Calculated properties

Within r2SCAN+rVV10, Pt3Se2 (Cmmm) is found to have a volume of 20.4 Å³/atom.

Within r2SCAN, GaHfN2 (P2/m) is found to have a volume of 15.2 Å³/atom.

CoMn3O4 (Amm2) was studied in r2SCAN+U, where its volume equals 13.6 Å³/atom.

Within r2SCAN, Li3GeS2 (P-3m1) is found to have a volume of 17.8 Å³/atom.

Within r2SCAN+rVV10, RuV2O7 (Pa-3) is found to have a volume of 15.5 Å³/atom.

Within r2SCAN, Th5FePd14 (C2/m) is found to have a volume of 18.4 Å³/atom.

InW4O12 (Im-3m) (NSP calculation) was studied in r2SCAN, where its volume equals 13.3 Å³/atom.

Cs6Ba2CaI12 (R-3) was studied in r2SCAN, where its volume equals 52.1 Å³/atom.

Within r2SCAN, YZn2MoO6 (P42/n) is found to have a volume of 11.1 Å³/atom.

TaV2C2 (C2/m) was studied in r2SCAN, where its volume equals 11.2 Å³/atom.

CaMnTiN3 (C2/m) was studied in r2SCAN, where its volume equals 11.6 Å³/atom.

NiCoSnO5 (P-1) was studied in r2SCAN+U+rVV10, where its volume equals 10.0 Å³/atom.

Within r2SCAN+rVV10, RhNb2O7 (C2221) is found to have a volume of 11.4 Å³/atom.

W2SiO6 (C2/m) was studied in r2SCAN+rVV10, where its volume equals 12.7 Å³/atom.

Y2Fe2O5F2 (I41/amd) was studied in r2SCAN, where its volume equals 11.9 Å³/atom.

Within r2SCAN+rVV10, V3AlBi (R3m) is found to have a volume of 18.5 Å³/atom.

Ni2ZnAs2 (P63mc) was studied in r2SCAN+rVV10, where its volume equals 14.4 Å³/atom.

Within r2SCAN+U, NbV2O6 (P21) is found to have a volume of 10.7 Å³/atom.

K3VO4 (I-42m) was studied in r2SCAN, where its volume equals 18.5 Å³/atom. In the lab, K3VO4 (I-42m) shows a volume of 17.82 Å³/atom (diffraction).

Within r2SCANh, CrNb12O9 (I4mm) is found to have a volume of 13.3 Å³/atom.

Within r2SCAN, Fe5Si3 (I4/mcm) is found to have a volume of 11.3 Å³/atom. When Fe5Si3 (P63/mcm) is measured, the volume is 11.58 Å³/atom (diffraction).

Gd2PdAuSe5 (P-1) was studied in r2SCAN+rVV10, where its volume equals 23.1 Å³/atom.

Within r2SCAN+rVV10, AgCuPtS2 (P-4m2) is found to have a volume of 17.6 Å³/atom.

Within r2SCAN, Cs2BaSi4 (P213) (NSP calculation) is found to have a volume of 35.8 Å³/atom.

Within r2SCAN, Rh2Si3Bi (P1) is found to have a volume of 18.0 Å³/atom.

Within r2SCAN, W2Be2C3 (R-3m) is found to have a volume of 8.7 Å³/atom.

Within r2SCAN, MnFeAs2 (Pmc21) is found to have a volume of 15.2 Å³/atom.

Within HSE06, TlLa2InO6 (P21/c) is found to have a volume of 14.5 Å³/atom.

Within r2SCAN, LaMoO3 (Pnma) is found to have a volume of 13.2 Å³/atom.

K2Si2O5·10H2O (C2) was studied in r2SCAN+rVV10, where its volume equals 8.2 Å³/atom.

Ni2InAlO5 (P21/m) was studied in r2SCAN+U, where its volume equals 10.6 Å³/atom.

SnC (P-3m1) was studied in r2SCAN+rVV10, where its volume equals 23.2 Å³/atom.